Computed values

## Hg2Sb2Te5 (space group P-3m1, No. 164), +1% biaxial strain in the (0001) plane
PBE+D3(BJ) results
lattice parameter a: 4.363 Å
c-axis length: 16.26 Å
ρ: 7.948 g/cm^3
mean nearest-neighbour distance: 3.031 Å
shortest center-to-vertex distance in the Hg coordination polyhedron: 3.028 Å
longest Hg bond length in the first coordination shell: 3.054 Å

## MgCdS2 (space group P4/mmm)
DFT-PBEsol results
lattice parameter a: 3.755 Å
c-axis length: 5.316 Å
ρ: 4.448 g/cm^3
mean nearest-neighbour distance: 2.656 Å

## Co4B3 (space group C2/c), -1.5% uniaxial strain along [010]
DFT-PBEsol results
lattice parameter a: 6.276 Å
b-axis lattice constant: 4.772 Å
c-axis length: 7.614 Å
ρ: 7.967 g/cm^3
mean nearest-neighbour distance: 1.944 Å
shortest center-to-vertex distance in the B coordination polyhedron: 1.861 Å

## LiLaV2O7 (space group I-4m2, No. 119), +3% uniaxial strain along [110]
DFT-r2SCAN results
lattice parameter a: 3.720 Å
c-axis length: 18.69 Å
ρ: 4.621 g/cm^3
mean nearest-neighbour distance: 1.906 Å
shortest center-to-vertex distance in the La coordination polyhedron: 2.588 Å
longest La bond length in the first coordination shell: 2.672 Å

## LiCo6P4 (space group P-6m2, No. 187)
DFT-PBE results
lattice parameter a: 6.529 Å
c-axis length: 3.331 Å
ρ: 6.542 g/cm^3
mean nearest-neighbour distance: 2.256 Å

## wurtzite MgO (space group P63mc, No. 186)
DFT-PBEsol results
lattice parameter a: 3.301 Å
c-axis length: 5.014 Å
ρ: 2.829 g/cm^3
mean nearest-neighbour distance: 1.974 Å
shortest center-to-vertex distance in the Mg coordination polyhedron: 1.974 Å
longest Mg bond length in the first coordination shell: 1.992 Å
expt.: MgO (magnesia, Fm-3m): density 3.58 g/cm³

## MoCoB (space group Pnma, No. 62)
DFT-PBE results
lattice parameter a: 5.736 Å
b-axis lattice constant: 3.238 Å
c-axis length: 6.601 Å
expt.: a = 5.741, b = 3.232, c = 6.634 Å (diffraction, on the paper's own axes)

## Sr2TiNbO6 (space group P4/mmm, No. 123), +1.5% biaxial strain in the (001) plane
DFT-PBEsol results
lattice parameter a: 4.023 Å
c-axis length: 7.857 Å
ρ: 5.381 g/cm^3
mean nearest-neighbour distance: 2.133 Å
shortest center-to-vertex distance in the O coordination polyhedron: 1.951 Å
longest O bond length in the first coordination shell: 2.011 Å

## CoCdSn4 (space group I4/mcm, No. 140)
DFT-PBE results
lattice parameter a: 6.800 Å
c-axis length: 11.95 Å

## MgY2VO6 (space group P21/c, No. 14)
PBE+U results
lattice parameter a: 5.291 Å
b-axis lattice constant: 5.622 Å
c-axis length: 9.319 Å
β (conventional cell): 124.1 degrees

## Cd2Si2P3I3 (space group Cm, No. 8)
rev-vdW-DF2 results
lattice parameter a: 20.87 Å
b-axis lattice constant: 3.734 Å
c-axis length: 6.560 Å
ρ: 5.010 g/cm^3
mean nearest-neighbour distance: 2.596 Å
β (conventional cell): 101.9 degrees

## Fe7Ni (space group C2/m, No. 12), -0.8% uniaxial strain along [100]
DFT-PBE results
lattice parameter a: 4.908 Å
b-axis lattice constant: 16.24 Å
c-axis length: 2.470 Å
ρ: 8.037 g/cm^3
mean nearest-neighbour distance: 2.448 Å
shortest center-to-vertex distance in the Ni coordination polyhedron: 2.454 Å